Task: estimate the PBE+D3(BJ) result for orthorhombic TaW2MoSe8 (Pmm2).
Answer: a-axis lattice constant 3.318 angstrom, b-axis length 12.66 angstrom, cell length c 5.752 angstrom, ρ 8.775 g/cm3, mean nearest-neighbour distance 2.542 angstrom and shortest Se–X distance (X in the first shell) 2.536 angstrom

Task: estimate the DFT-PBE result for tetragonal ScCu2 (I4/mmm).
Answer: a-axis lattice constant 3.314 angstrom, cell length c 8.371 angstrom, ρ 6.215 g/cm3, mean nearest-neighbour distance 2.697 angstrom, shortest Sc–X distance (X in the first shell) 2.739 angstrom and longest Sc bond length in the first coordination shell 2.754 angstrom

Task: estimate the DFT-PBEsol result for monoclinic Zr4Ti3N7 (C2/m) (+1% biaxial strain in the (001) plane).
Answer: a-axis lattice constant 13.80 angstrom, b-axis length 3.148 angstrom, cell length c 7.609 angstrom, ρ 6.588 g/cm3, mean nearest-neighbour distance 2.179 angstrom and shortest Ti–X distance (X in the first shell) 2.123 angstrom

Task: estimate the DFT (r2SCAN) result for trigonal ordered Hg0.5Zn0.5Se (P3m1) (at 4.5 GPa).
Answer: a-axis lattice constant 4.059 angstrom, cell length c 27.26 angstrom, ρ 7.241 g/cm3, mean nearest-neighbour distance 2.463 angstrom, shortest Hg–X distance (X in the first shell) 2.568 angstrom and longest Hg bond length in the first coordination shell 2.601 angstrom

Task: estimate the DFT-PBE result for monoclinic ordered W0.125Mo0.875N (Cm) (at 9 GPa).
Answer: a-axis lattice constant 9.858 angstrom, b-axis length 5.676 angstrom, cell length c 5.642 angstrom, ρ 10.18 g/cm3, mean nearest-neighbour distance 2.140 angstrom and shortest W–X distance (X in the first shell) 2.155 angstrom

Task: estimate the DFT-PBEsol result for rhombohedral SnSi6C7 (R3m).
Answer: a-axis lattice constant 3.148 angstrom, cell length c 54.31 angstrom, ρ 3.968 g/cm3, mean nearest-neighbour distance 1.897 angstrom, shortest C–X distance (X in the first shell) 1.843 angstrom and longest C bond length in the first coordination shell 2.043 angstrom

Q: What does r2SCAN+D3(BJ) give for Sn3S2Se4 (P3m1)?
A: The a-axis lattice constant is 3.771 angstrom, the cell length c is 18.39 angstrom, the ρ is 5.398 g/cm3 and the mean nearest-neighbour distance is 2.656 angstrom.

Task: estimate the DFT-PBE result for orthorhombic TiAl (Pmmm) (Pmmm order).
Answer: a-axis lattice constant 3.063 angstrom, b-axis length 3.827 angstrom, cell length c 8.591 angstrom, ρ 3.702 g/cm3 and mean nearest-neighbour distance 2.835 angstrom
When TiAl (γ, P4/mmm) is measured, the density is 3.7 g/cm³.

Task: estimate the DFT-PBEsol result for trigonal Mg2ZnO3 (P-3m1) (+0.5% biaxial strain in the (11-20) plane).
Answer: a-axis lattice constant 3.006 angstrom, cell length c 7.344 angstrom, ρ 4.700 g/cm3, mean nearest-neighbour distance 2.109 angstrom, shortest Mg–X distance (X in the first shell) 2.099 angstrom and longest Mg bond length in the first coordination shell 2.124 angstrom

Q: What does PBE+D3(BJ) give for trigonal ordered SnS1.25Se0.75 (P3m1) (+0.8% biaxial strain in the (0001) plane)?
A: The a-axis lattice constant is 3.759 angstrom, the cell length c is 23.48 angstrom, the ρ is 5.040 g/cm3, the mean nearest-neighbour distance is 2.635 angstrom, the shortest Se–X distance (X in the first shell) is 2.702 angstrom and the longest Se bond length in the first coordination shell is 2.709 angstrom.

Q: What does DFT-PBE give for rhombohedral ordered Ga1.5Al0.5O3 (R3)?
A: The a-axis lattice constant is 5.001 angstrom, the cell length c is 13.51 angstrom, the ρ is 5.656 g/cm3 and the mean nearest-neighbour distance is 1.927 angstrom.

Task: estimate the DFT-PBEsol result for alpha-cristobalite SiO2 (+1% uniaxial strain along [110]).
Answer: a-axis lattice constant 5.071 angstrom, cell length c 7.048 angstrom, ρ 2.202 g/cm3, mean nearest-neighbour distance 1.620 angstrom, shortest Si–X distance (X in the first shell) 1.620 angstrom and longest Si bond length in the first coordination shell 1.620 angstrom
When unstrained SiO2 (cristobalite, P41212) is measured, the density is 2.26 g/cm³ (X-ray density, phase in fly ash sintered at 1200 C, X-ray diffraction). When unstrained SiO2 (α cristobalite, P41212) is measured, a = 4.97, c = 6.92 Å.

Q: What does rVV10 give for hexagonal PbZnSe2 (P63mc)?
A: The a-axis lattice constant is 4.117 angstrom, the cell length c is 15.42 angstrom, the ρ is 6.315 g/cm3 and the mean nearest-neighbour distance is 2.613 angstrom.

Q: What does DFT-PBEsol give for tetragonal Y2ScAlO6 (P4/mmm)?
A: The a-axis lattice constant is 3.856 angstrom, the cell length c is 7.587 angstrom, the ρ is 5.090 g/cm3 and the mean nearest-neighbour distance is 2.028 angstrom.

Q: What does DFT (r2SCAN) give for spinel LiV2O4?
A: The a-axis lattice constant is 8.220 angstrom, the ρ is 4.133 g/cm3, the mean nearest-neighbour distance is 1.940 angstrom, the shortest Li–X distance (X in the first shell) is 1.926 angstrom and the longest Li bond length in the first coordination shell is 1.926 angstrom.
Experiment gives LiV2O4 (Fd-3m) a = 8.24 Å (cubic spinel, diffraction).

Q: What does DFT (r2SCAN) give for monoclinic ScTaO4 (Pc) (+1% biaxial strain in the (010) plane)?
A: The a-axis lattice constant is 5.086 angstrom, the b-axis length is 5.048 angstrom, the cell length c is 5.230 angstrom, the ρ is 7.260 g/cm3, the mean nearest-neighbour distance is 1.991 angstrom and the shortest Sc–X distance (X in the first shell) is 2.076 angstrom.

Task: estimate the DFT (r2SCAN) result for BaSrNbTiO6 (Pmmm).
Answer: a-axis lattice constant 4.022 angstrom, b-axis length 5.669 angstrom, cell length c 5.681 angstrom, ρ 5.920 g/cm3 and mean nearest-neighbour distance 2.170 angstrom

Task: estimate the DFT-PBEsol result for Co2Ni2As3P (Pmm2) (at 15 GPa).
Answer: a-axis lattice constant 3.439 angstrom, b-axis length 4.809 angstrom, cell length c 5.910 angstrom, ρ 8.343 g/cm3, mean nearest-neighbour distance 2.277 angstrom and shortest Ni–X distance (X in the first shell) 2.292 angstrom

Q: What does DFT-PBE give for tetragonal AgAlTe2 (I-42d) (+1.5% biaxial strain in the (001) plane)?
A: The a-axis lattice constant is 6.505 angstrom, the cell length c is 12.00 angstrom, the ρ is 5.101 g/cm3, the mean nearest-neighbour distance is 2.707 angstrom, the shortest Te–X distance (X in the first shell) is 2.666 angstrom and the longest Te bond length in the first coordination shell is 2.830 angstrom.
In the lab, unstrained AgAlTe2 (chalcopyrite, I-42d) shows a = 6.309, c = 11.85 Å (298 K).

Q: What does DFT-PBE give for orthorhombic MgFeO2 (Pmmm) (+1% biaxial strain in the (001) plane)?
A: The a-axis lattice constant is 3.001 angstrom, the b-axis length is 3.126 angstrom, the cell length c is 4.248 angstrom, the ρ is 4.673 g/cm3, the mean nearest-neighbour distance is 2.124 angstrom and the shortest O–X distance (X in the first shell) is 2.124 angstrom.

Task: estimate the DFT-PBE result for GaAlN2 (P3m1) (+1.5% biaxial strain in the (0001) plane).
Answer: a-axis lattice constant 3.219 angstrom, cell length c 5.107 angstrom, ρ 4.519 g/cm3, mean nearest-neighbour distance 1.933 angstrom, shortest Ga–X distance (X in the first shell) 1.969 angstrom and longest Ga bond length in the first coordination shell 1.988 angstrom

Q: What does DFT-PBEsol give for rhombohedral ordered GaP0.4As0.6 (R3m)?
A: The a-axis lattice constant is 3.939 angstrom, the cell length c is 48.24 angstrom, the ρ is 4.883 g/cm3 and the mean nearest-neighbour distance is 2.396 angstrom.

Q: What does DFT-PBEsol give for tetragonal KAlTe2 (I4/mcm)?
A: The a-axis lattice constant is 8.504 angstrom, the cell length c is 6.902 angstrom, the ρ is 4.275 g/cm3, the mean nearest-neighbour distance is 2.852 angstrom, the shortest Al–X distance (X in the first shell) is 2.653 angstrom and the longest Al bond length in the first coordination shell is 2.653 angstrom.

Task: estimate the DFT-PBEsol result for In4GaAlN6 (P3m1).
Answer: a-axis lattice constant 3.400 angstrom, cell length c 16.70 angstrom, ρ 6.358 g/cm3 and mean nearest-neighbour distance 2.031 angstrom